DFT results

## SrPdZn2In (Imm2)
r2SCAN results
volume per atom: 21.8 A^3/atom

## Rb2NaVS4 (Fddd)
r2SCAN+rVV10 results
volume per atom: 29.8 A^3/atom

## orthorhombic CaSn<sub>4</sub> (No. 74)
r2SCAN results
volume per atom: 27.5 A^3/atom

## rhombohedral Ta<sub>2</sub>CrMn<sub>3</sub> (No. 166)
r2SCAN results
volume per atom: 13.9 A^3/atom

## monoclinic In<sub>6</sub>Sn<sub>5</sub> (No. 12)
r2SCAN results
volume per atom: 27.6 A^3/atom

## cubic CeEuF<sub>6</sub> (No. 225)
r2SCAN results
volume per atom: 23.5 A^3/atom

## La20Cr8C12Te7 (Fm-3m)
r2SCAN results
volume per atom: 23.9 A^3/atom

## monoclinic Ag<sub>3</sub>Au<sub>4</sub>Al<sub>2</sub> (No. 12)
r2SCAN results
volume per atom: 16.9 A^3/atom

## hexagonal Mg<sub>4</sub>Pd<sub>2</sub>In (No. 194)
r2SCAN results
volume per atom: 18.9 A^3/atom

## orthorhombic LaSc<sub>5</sub>Zn<sub>6</sub> (No. 71)
r2SCAN results
volume per atom: 19.8 A^3/atom

## rhombohedral YMg<sub>3</sub>Ni<sub>7</sub>Rh (No. 160)
r2SCAN results
volume per atom: 13.8 A^3/atom

## orthorhombic Sr<sub>3</sub>Rh<sub>2</sub>Sn<sub>7</sub> (No. 65)
r2SCAN results
volume per atom: 26.6 A^3/atom

## Bi2MoO6 (Pbca)
r2SCAN results
volume per atom: 13.3 A^3/atom
experimental value: volume 13.62 Å³/atom (diffraction)

## tetragonal LiCaAlSi<sub>2</sub> (No. 119)
r2SCAN results
volume per atom: 18.6 A^3/atom

## triclinic CsCr<sub>2</sub>ThO<sub>8</sub> (No. 2)
r2SCAN+U results
volume per atom: 20.9 A^3/atom

## MnCl3 (C2/c)
r2SCAN+U+rVV10 results
volume per atom: 23.1 A^3/atom